Simulation summary

Ni₃PdIn₄ (P-6m2); r²SCAN+rVV10; volumetric mass density 8.73 g/cm³; E_compound − E_competing phases 21 meV atom⁻¹; cohesive energy E_c 4.01 eV/atom; DOS(E_F) 0.43 per eV per atom
LaZnSbO (P4/nmm), (101)-oriented surface; r²SCAN+rVV10; specific surface energy 0.86 J/m^2
ottemannite Sn2S3 (Pnma); HSE06+D3; theoretical smallest direct gap 1.11 eV; theoretical E_g^SOC 1.05 eV; volumetric mass density 4.97 g/cm³; E_compound − E_competing phases 2 meV atom⁻¹ [expt.: band gap = 1.14 eV (powder, optical measurement), density = 4.87 g/cm³ (ottemannite, synthetic)]
Sr₄Sb₂Se (Pbam), (111)-oriented surface; r²SCAN+rVV10; specific surface energy 0.60 J/m^2
Th3P4-type Th₃Sb₄, temperature: 600, bands: hse06, carriers: holes, doping: 19; AMSET without the carriers' screening of phonons (r²SCAN's bands fitted to HSE06's, with spin-orbit coupling); Seebeck coefficient calculated with AMSET at 600 K and a hole concentration of 10¹⁹ cm⁻³ 49 μV K⁻¹; AMSET power factor S²σ at optimal hole doping at 600 K 81.0 μW/(cm K²); p-type PF_max (AMSET, best axis, 600 K) 81.0 μW/(cm K²); best-to-worst-axis S²σ ratio at 600 K from AMSET, at the hole concentration that maximises the best-axis S²σ 1.0; maximum p-type thermoelectric figure of merit at 600 K (assumed κ_L) 0.91
GdAlSiO (R-3m); HSE06; theoretical band gap 0.31 eV
PbGe₅O₁₂ (P2), (111)-oriented surface; r2SCAN; specific surface energy 1.16 J/m^2
PbSc₂Se₄ (R-3m); vdW-DF3-opt2; volumetric mass density 5.74 g/cm³; E_compound − E_competing phases 87 meV atom⁻¹ [expt.: PbSc2Se4 (orthorhombic): density = 5.9808 g/cm³ (calculated from X-ray cell)]
RaNiO₃ (R-3m); r2SCAN; volume per atom 13.4 Å3/atom
IrIn₂ (Fddd); r2SCAN; net magnetization 0.00 μB/atom
Co5Pt (R-3m), (02-21) surface; r2SCAN; E_vac − E_F 4.91 eV
trifluorosulfonium tetrafluoroborate (P-3), (10-11)-oriented surface; r²SCAN+rVV10; specific surface energy 0.04 J/m^2
alpha-germanium monosulfide; HSE06; m*_DOS,h (HSE06) 1.17 m₀; valence-band N_v*K* at the HSE06 level 1.3; HSE06 hole effective mass along the lightest direction 0.58 m₀; HSE06-calculated hole mass m_h along the highest-mass direction 1.75 m₀; smallest HSE06 direct gap between the top two valence bands near the band edge 0.29 eV; assured hole complexity factor calculated with the HSE06 hybrid functional 1.3
Ag₂Hg (Immm), (010)-oriented surface; r²SCAN+rVV10; specific surface energy 1.12 J/m^2
Ni2IrPt2 (C2/m); r²SCAN+rVV10; mean interband contribution to Im ε between 800 and 2500 nm 69.9; volume-normalized absorption cross-section of a small spherical particle in water, averaged over λ = 700–1350 nm 2.4 μm² per μm³; volume-normalized absorption cross-section of a small spherical particle in water, averaged over λ = 400–700 nm 10.2 μm² per μm³
NaTi2BrCl8 (P21); r²SCAN+U+rVV10; ΔE_f -1.73 eV/atom